{"compound": "KLiCu2Br4", "space_group": "I222", "system": "+1% uniaxial strain along [010]", "method": "DFT (r2SCAN)", "energy relative to the unstrained cell [meV/atom]": 0.122, "uniaxial stress, positive in tension [GPa]": 0.139}
{"compound": "MgCdZn2S4", "space_group": "Cm", "system": "+0.8% equibiaxial strain in (001)", "method": "DFT (LDA)", "computed band gap [eV]": 1.68}
{"compound": "CuBiW2O8", "space_group": "P1", "method": "DFT (r2SCAN)", "remark": "doubtful: the k-points may have missed a band edge, or a crossing of bands", "computed smallest direct gap [eV]": 1.467, "experimental value": "smallest direct gap = 1.95 eV (powder, optical absorption)"}
{"compound": "MgCuPtAl", "space_group": "F-43m", "method": "PET-OMat-S (machine-learned potential)", "shear modulus (Hill average) [GPa]": 40.00, "Young's modulus (Hill average) [GPa]": 108.4, "elastic constant C11 [GPa]": 143.8, "elastic constant C12 [GPa]": 114.2, "elastic constant C44 [GPa]": 75.74, "Poisson's ratio (Hill average)": 0.354}
{"compound": "niobium subnitride", "space_group": "R-3m", "method": "PET-OMat-S (machine-learned potential)", "energy of formation [eV/atom]": -0.72, "experimental value": "Nb2N (phase not stated): formation enthalpy = -59.9 kcal/mol, or -0.866 eV/atom (298 K)"}
{"compound": "CdZn2S2Se", "space_group": "C222", "system": "+1.5% biaxial strain in the (001) plane, other dimensions held", "method": "DFT (r2SCAN)", "remark": "without LO-TO splitting", "top optical phonon [cm-1]": 305}
{"compound": "Ti3TaGa2C2", "space_group": "P3m1", "method": "hybrid DFT (HSE06)", "density of states within about 0.2 eV of the Fermi level [states/eV per atom]": 0.268}
{"compound": "ZrIr2Li", "space_group": "P4/mmm", "method": "LAK", "volume [Å³/atom]": 15.7}